KV4O10 in #63 | revPBE+D3 | E_f: -2.20 eV atom⁻¹
uraninite (UO2) | r2SCAN+D4 | bulk modulus K: 203 GPa [expt.: bulk modulus 207 GPa (fluorite, high-pressure X-ray diffraction)]
CaAlSiN3 in #9, on the r2SCAN structure | an optimally tuned hybrid | calculated band gap: 5.40 eV [expt.: CaAlSiN3 (orthorhombic, Cmc21): band gap 4.91 eV]
orthoferrite YbFeO3 in #62 | DFT (LDA) | E_f: -2.51 eV atom⁻¹
FeI2 in #164 | r2SCAN+U+rVV10 | volume per atom: 32.3 Å³ per atom
BaTe4O9 in #15 | PBE0 | E_f: -1.34 eV atom⁻¹
Au in #225 | DFT-r2SCAN | energy of cohesion: 3.42 eV atom⁻¹ [expt.: cohesive energy 3.9 eV per atom (heat of sublimation)]
bowieite (Rh2S3), on the r2SCAN structure | HLE17 | calculated smallest valence-to-conduction band separation at the same k-point: 0.31 eV [expt.: band gap 0.8 eV (orthorhombic, thermal gap)]
Cs2CO3 in P21/c | revPBE+D3 | lattice constant a: 6.263 Å | unit-cell edge length b: 10.562 Å | lattice constant c: 8.163 Å | lattice parameter β: 95.94 °
NaBrO3 in #198 | BLYP | calculated smallest valence-to-conduction band separation at the same k-point: 4.37 eV
K2ZnSn2Se6 in #130 | RPBE (remark: it relaxed far from the starting structure) | calculated smallest valence-to-conduction band separation at the same k-point: 1.73 eV
CaTi2O4-type MgCr2O4 | r2SCAN0 (remark: in its own antiferromagnetic order) | net magnetic moment μ: 0.00 μB/atom
IrSb3 in #204 | SCAN | lattice constant a: 9.270 Å [expt.: a = 9.25 Å (skutterudite)]
rock salt KI, on the r2SCAN+rVV10 structure | B3LYP | calculated smallest valence-to-conduction band separation at the same k-point: 5.39 eV [expt.: band gap 6.34 eV]
rutile ZnF2 | r2SCAN+D4 | calculated band gap: 4.28 eV [expt.: band gap 7.0 eV]
Pb5Ge3O11 in P3 | optB86b-vdW | lattice constant a: 10.262 Å | lattice constant c: 10.733 Å [expt.: a = 10.229, c = 10.663 Å (298 K, diffraction)]
BaHgSe2 in #26 | r2SCAN0 | E_f: -1.47 eV atom⁻¹
GdScO3 in #62, on the r2SCAN structure | LC-ωPBE | calculated band gap: 11.69 eV
chalcopyrite CuGaSe2 | RPBE | P-wave velocity: 4.16 km/s | transverse speed of sound: 2.31 km/s | Debye temperature θD: 264 K [expt.: Debye temperature 275 K (chalcopyrite)]
PbFeO(BO3) in #62 | r2SCAN+U, at 300 K with vibrations | volume per atom: 12.8 Å³ per atom [expt.: volume 12.43 Å³/atom (diffraction)]
SnP2S6 in R3 | SCAN | lattice constant a: 6.049 Å | lattice constant c: 20.055 Å [expt.: a = 5.999, c = 19.424 Å (layered rhombohedral R3, hexagonal setting)]
CsSnI3 in Pnma | r2SCANh (remark: it relaxed far from the starting structure) | calculated smallest valence-to-conduction band separation at the same k-point: 1.22 eV
Li2In2SiS6 in Cc | rev-vdW-DF2 | E_f: -0.92 eV atom⁻¹
Dy3Ga5O12 in #230 | BLYP | volume per atom: 12.3 Å³ per atom [expt.: volume 11.65 Å³/atom (300 K, diffraction)]